First-principles data

According to r2SCAN, S6 Si2 Sn1 (C2/c, monoclinic) has an elastic constant C$_{44}$ of 19.1 GPa, an elastic constant C$_{55}$ of 19.5 GPa, an elastic constant C$_{66}$ of 33.7 GPa, an elastic constant C$_{15}$ of 9.1 GPa, an elastic constant C$_{25}$ of 3.1 GPa and an elastic constant C$_{35}$ of -2.9 GPa.
According to r2SCAN+U, Cu1 Ir1 Ni2 O6 (R3, rhombohedral) has an elastic constant C$_{15}$ of -15.1 GPa.
According to r2SCAN, NbV14W (Cmmm) has an elastic constant C$_{44}$ of 65.6 GPa, an elastic constant C$_{55}$ of 29.7 GPa and an elastic constant C$_{66}$ of 52.3 GPa.
According to r2SCAN+U, KCe(SO4)2·H2O (P21/c) has an elastic constant C$_{46}$ of 6.0 GPa.
According to r2SCAN, C3 W2 Zr2 (C2/m, monoclinic) has an elastic constant C$_{44}$ of 135 GPa, an elastic constant C$_{55}$ of 100 GPa, an elastic constant C$_{66}$ of 184 GPa, an elastic constant C$_{15}$ of 39.8 GPa, an elastic constant C$_{25}$ of -11.0 GPa and an elastic constant C$_{35}$ of 67.1 GPa.
At the r2SCAN level, La3CO2 (Immm) shows an elastic constant C$_{11}$ of 211 GPa, an elastic constant C$_{12}$ of 66.4 GPa, an elastic constant C$_{13}$ of 88.3 GPa, an elastic constant C$_{22}$ of 220 GPa, an elastic constant C$_{23}$ of 61.0 GPa and an elastic constant C$_{33}$ of 192 GPa.
According to r2SCAN, Sc2CrIr5B2 (P4/mbm) has an elastic constant C$_{11}$ of 369 GPa, an elastic constant C$_{12}$ of 180 GPa, an elastic constant C$_{13}$ of 184 GPa, an elastic constant C$_{33}$ of 372 GPa, an elastic constant C$_{44}$ of 133 GPa and an elastic constant C$_{66}$ of 128 GPa.
According to r2SCAN, SrIrTeO6 (P312) has an elastic constant C$_{11}$ of 227 GPa, an elastic constant C$_{12}$ of 121 GPa, an elastic constant C$_{13}$ of 60.1 GPa, an elastic constant C$_{33}$ of 109 GPa, an elastic constant C$_{44}$ of 42.3 GPa and an elastic constant C$_{15}$ of -14.0 GPa.
At the r2SCAN level, Mg2 P4 Si1 Sn1 (I-4, tetragonal) shows an elastic constant C$_{11}$ of 106 GPa, an elastic constant C$_{12}$ of 51.1 GPa, an elastic constant C$_{13}$ of 57.7 GPa, an elastic constant C$_{33}$ of 88.0 GPa, an elastic constant C$_{44}$ of 47.6 GPa and an elastic constant C$_{66}$ of 40.6 GPa.
According to r2SCAN+rVV10, As1 Ge1 Te3 (P2$_{1}$/m, monoclinic) has an elastic constant C$_{46}$ of 3.2 GPa.
At the r2SCAN level, Mn3FeGe2 (Ibam) shows an elastic constant C$_{11}$ of 194 GPa, an elastic constant C$_{12}$ of 53.8 GPa, an elastic constant C$_{13}$ of 18.8 GPa, an elastic constant C$_{22}$ of 201 GPa, an elastic constant C$_{23}$ of 57.0 GPa and an elastic constant C$_{33}$ of 193 GPa.
At the r2SCAN+rVV10 level, C$_{14}$H$_{15}$NO$_{2}$S (P-1, triclinic) shows an elastic constant C$_{44}$ of 5.4 GPa, an elastic constant C$_{55}$ of 8.8 GPa, an elastic constant C$_{66}$ of 5.4 GPa, an elastic constant C$_{14}$ of 1.8 GPa, an elastic constant C$_{15}$ of 4.3 GPa and an elastic constant C$_{16}$ of 2.3 GPa.
At the r2SCAN+rVV10 level, SrCaMgAsP (Cmc21) shows an elastic constant C$_{11}$ of 114 GPa, an elastic constant C$_{12}$ of 35.4 GPa, an elastic constant C$_{13}$ of 29.0 GPa, an elastic constant C$_{22}$ of 89.8 GPa, an elastic constant C$_{23}$ of 33.4 GPa and an elastic constant C$_{33}$ of 54.9 GPa.
According to r2SCAN, In3 La1 Mg1 Rh1 (Pmma, orthorhombic) has an elastic constant C$_{11}$ of 101 GPa, an elastic constant C$_{12}$ of 68.5 GPa, an elastic constant C$_{13}$ of 49.2 GPa, an elastic constant C$_{22}$ of 117 GPa, an elastic constant C$_{23}$ of 52.7 GPa and an elastic constant C$_{33}$ of 119 GPa.
According to r2SCAN, Cu2 Sn1 Y2 (Cmmm, orthorhombic) has an elastic constant C$_{11}$ of 131 GPa, an elastic constant C$_{12}$ of 54.7 GPa, an elastic constant C$_{13}$ of 61.7 GPa, an elastic constant C$_{22}$ of 153 GPa, an elastic constant C$_{23}$ of 49.4 GPa and an elastic constant C$_{33}$ of 102 GPa.
According to r2SCAN+rVV10, C$_{10}$H$_{14}$CdN$_{4}$O$_{4}$ (P-1, triclinic) has an elastic constant C$_{44}$ of 1.8 GPa, an elastic constant C$_{55}$ of 10.6 GPa, an elastic constant C$_{66}$ of 10.3 GPa, an elastic constant C$_{14}$ of -1.5 GPa, an elastic constant C$_{15}$ of -2.7 GPa and an elastic constant C$_{16}$ of 2.3 GPa.
According to r2SCAN, Ga4 Ni1 Rh1 Y2 (Amm2, orthorhombic) has an elastic constant C$_{44}$ of 30.8 GPa, an elastic constant C$_{55}$ of 55.1 GPa and an elastic constant C$_{66}$ of 88.4 GPa.
At the r2SCAN level, Bi1 Hg1 Li1 Mg1 (F-43m, cubic) shows an elastic constant C$_{11}$ of 88.7 GPa, an elastic constant C$_{12}$ of 15.9 GPa and an elastic constant C$_{44}$ of 14.8 GPa.
According to r2SCAN, Ni2 S4 V1 (Imma, orthorhombic) has an elastic constant C$_{44}$ of 49.3 GPa, an elastic constant C$_{55}$ of 42.3 GPa and an elastic constant C$_{66}$ of 39.1 GPa.
At the r2SCAN+rVV10 level, As1 S3 Si1 (C2/m, monoclinic) shows an elastic constant C$_{11}$ of 29.2 GPa, an elastic constant C$_{12}$ of 5.6 GPa, an elastic constant C$_{13}$ of 10.7 GPa, an elastic constant C$_{22}$ of 146 GPa, an elastic constant C$_{23}$ of 13.7 GPa and an elastic constant C$_{33}$ of 27.5 GPa.
At the r2SCAN+rVV10 level, Np1 Se3 (P2$_{1}$/m, monoclinic) shows an elastic constant C$_{44}$ of 15.4 GPa, an elastic constant C$_{55}$ of 7.7 GPa, an elastic constant C$_{66}$ of 19.1 GPa, an elastic constant C$_{15}$ of 0.0 GPa, an elastic constant C$_{25}$ of 0.7 GPa and an elastic constant C$_{35}$ of 1.5 GPa.
At the r2SCAN level, Ca1 Ge2 Ir1 Y1 (C2/m, monoclinic) shows an elastic constant C$_{11}$ of 147 GPa, an elastic constant C$_{12}$ of 53.9 GPa, an elastic constant C$_{13}$ of 50.0 GPa, an elastic constant C$_{22}$ of 168 GPa, an elastic constant C$_{23}$ of 66.0 GPa and an elastic constant C$_{33}$ of 147 GPa.
According to r2SCAN, Ru3 Si2 V3 (R3m, rhombohedral) has an elastic constant C$_{11}$ of 427 GPa, an elastic constant C$_{12}$ of 175 GPa, an elastic constant C$_{13}$ of 170 GPa, an elastic constant C$_{33}$ of 409 GPa, an elastic constant C$_{44}$ of 120 GPa and an elastic constant C$_{14}$ of -10.5 GPa.
At the r2SCAN+rVV10 level, Sb5 Sr8 Te1 (I-4, tetragonal) shows an elastic constant C$_{11}$ of 75.3 GPa, an elastic constant C$_{12}$ of 17.4 GPa, an elastic constant C$_{13}$ of 16.8 GPa, an elastic constant C$_{33}$ of 74.1 GPa, an elastic constant C$_{44}$ of 16.2 GPa and an elastic constant C$_{66}$ of 17.3 GPa.
According to r2SCAN, Cu2 Hf1 P2 (P-3m1, trigonal) has an elastic constant C$_{11}$ of 254 GPa, an elastic constant C$_{12}$ of 88.6 GPa, an elastic constant C$_{13}$ of 84.7 GPa, an elastic constant C$_{33}$ of 238 GPa, an elastic constant C$_{44}$ of 59.6 GPa and an elastic constant C$_{14}$ of 16.6 GPa.
At the r2SCAN level, Bi4 O11 V2 (P2$_{1}$/c, monoclinic) shows an elastic constant C$_{46}$ of 1.4 GPa.
At the r2SCAN level, Ag5 Mg2 (C2/c, monoclinic) shows an elastic constant C$_{11}$ of 121 GPa, an elastic constant C$_{12}$ of 61.7 GPa, an elastic constant C$_{13}$ of 68.5 GPa, an elastic constant C$_{22}$ of 130 GPa, an elastic constant C$_{23}$ of 63.6 GPa and an elastic constant C$_{33}$ of 118 GPa.
According to r2SCAN+rVV10, C$_{13}$H$_{14}$ClN$_{5}$ (P-1, triclinic) has an elastic constant C$_{24}$ of -0.3 GPa, an elastic constant C$_{25}$ of 0.4 GPa, an elastic constant C$_{26}$ of -0.8 GPa, an elastic constant C$_{34}$ of -9.6 GPa, an elastic constant C$_{35}$ of 1.7 GPa and an elastic constant C$_{36}$ of -3.4 GPa.
According to r2SCAN, Zr2MoCo (P4/mmm) has an elastic constant C$_{11}$ of 215 GPa, an elastic constant C$_{12}$ of 119 GPa, an elastic constant C$_{13}$ of 86.0 GPa, an elastic constant C$_{33}$ of 242 GPa, an elastic constant C$_{44}$ of 43.3 GPa and an elastic constant C$_{66}$ of 52.7 GPa.
At the r2SCAN level, B1 N1 (F-43m, cubic) shows an elastic constant C$_{11}$ of 824 GPa, an elastic constant C$_{12}$ of 176 GPa and an elastic constant C$_{44}$ of 467 GPa. Measurements on B1 N1 (F-43m) find a C11 of 820 GPa (cubic, 298 K), a C12 of 190 GPa and a C44 of 480 GPa (cubic).
According to r2SCAN+rVV10, La3 Sn1 Te2 (C2/c, monoclinic) has an elastic constant C$_{44}$ of 49.3 GPa, an elastic constant C$_{55}$ of 48.2 GPa, an elastic constant C$_{66}$ of 32.9 GPa, an elastic constant C$_{15}$ of -21.0 GPa, an elastic constant C$_{25}$ of 21.8 GPa and an elastic constant C$_{35}$ of 0.9 GPa.
According to r2SCAN, orthorhombic Ba$_{2}$P$_{2}$O$_{7}$ has an elastic constant C$_{11}$ of 111 GPa, an elastic constant C$_{12}$ of 36.5 GPa, an elastic constant C$_{13}$ of 41.1 GPa, an elastic constant C$_{22}$ of 101 GPa, an elastic constant C$_{23}$ of 38.5 GPa and an elastic constant C$_{33}$ of 87.4 GPa.